| crystal | symmetry | system | theory | result | measured |
|---|---|---|---|---|---|
| AgHgPS₄ | Pc, monoclinic | hole carriers | r²SCAN+SOC | maximum PF/τ at 300 K 5.3 ×10¹⁰ W/(m K² s); maximum PF/τ at 600 K 12 ×10¹⁰ W/(m K² s); maximum PF/τ at 900 K 17 ×10¹⁰ W/(m K² s) | - |
| indium monosulfide | P6₃/mmc, hexagonal | at 600 K | r²SCAN+rVV10 | median velocity of phonons carrying heat along the best-conducting direction 1.5 km/s; median phonon lifetime (heat-carrying modes, κ_max direction) 14 ps | - |
| Ag₂BeGeO₄ | I-4, tetragonal | - | DFT-r2SCAN | effective e33 along the optimum direction 0.32 C/m²; maximum d33 over all directions 5.0 pC/N; maximum shear piezoelectric response d_shear 10.4 pC/N; magnitude of the piezoelectric charge constant under hydrostatic pressure 0.0 pC/N; maximum longitudinal piezoelectric voltage coefficient g33* 52.9 mV m/N; largest squared thickness coupling factor 0.6 % | - |
| Pd₃Ga₇ | Im-3m, cubic | hole carriers | HSE06+SOC | thermoelectric power (TEP) at 600 K with doping of 1e+18 per cubic centimetre 2 uV/K; thermoelectric power (TEP) at 600 K with doping of 1e+19 per cubic centimetre 2 uV/K; thermoelectric power (TEP) at 600 K with doping of 1e+20 per cubic centimetre 2 uV/K; thermoelectric power (TEP) at 600 K with doping of 1e+21 per cubic centimetre 1 uV/K | - |
| La₇Pd₃ | P6₃mc, hexagonal | - | DFT-r2SCAN | electron–phonon coupling constant λ 0.82; relative contribution of the three lowest phonon branches to λ 12 %; Tc 3.0 K; superconducting critical temperature Tc (anisotropic calculation) 2.9 K; McMillan superconducting critical temperature 3.2 K; Tc (Allen-Dynes) 3.3 K | superconducting temperature = 1.45 K (from the heat capacity's jump, on a polycrystal) |
| KYbSiS4 | P21 | at 600 K | DFT-r2SCAN | heat-carrier mean free path (median) 12 nm; median velocity of the phonons responsible for heat conduction 2.1 km/s; median lifetime of heat-carrying phonons 4.6 ps | - |
| La2O2Se | P-3m1 | - | DFT-r2SCAN | vibrational frequency with the highest IR intensity 274 cm^-1; intensity of the strongest IR band 2251 km/mol; sum of infrared (IR) band intensities 4009 km/mol; highest polar LO phonon frequency 524 cm^-1 | - |
| defect chalcopyrite ZnGa2S4 | I-4 | - | DFT-r2SCAN | per-axis rms displacement of Zn atoms from equilibrium at 298 K 0.103 angstrom; per-axis rms displacement of Ga atoms from equilibrium at 298 K 0.092 angstrom; per-axis rms displacement of S atoms from equilibrium at 298 K 0.093 angstrom | - |
| MgZnPdF6 | P-31c | - | DFT-r2SCAN | per-axis rms displacement of Mg atoms from equilibrium at 0 K 0.051 angstrom; per-axis rms displacement of Zn atoms from equilibrium at 0 K 0.043 angstrom; per-axis rms displacement of Pd atoms from equilibrium at 0 K 0.035 angstrom; per-axis rms displacement of F atoms from equilibrium at 0 K 0.061 angstrom | - |
| leningradite (PbCu₃V₂O₈Cl₂) | - | - | DFT-r2SCAN | √⟨u_a²⟩ of Cl at 298 K 0.129 angstrom; b-axis RMS displacement of Cl at 298 K 0.121 angstrom; rms displacement of Cl along c at 298 K 0.127 angstrom | - |
| CaNb₃O₈ | Cm, monoclinic | - | DFT-r2SCAN | heat of formation -2.95 eV per atom | - |
| MgMnSc₄S₈ | R3m, rhombohedral | at 600 K | DFT-r2SCAN | cubic anharmonic force as a percentage of the harmonic force at classical thermal displacements 28; % of heat-carrying phonon scattering from 4ph processes 12; tunnelling contribution as a percentage of thermal conductivity 18 | - |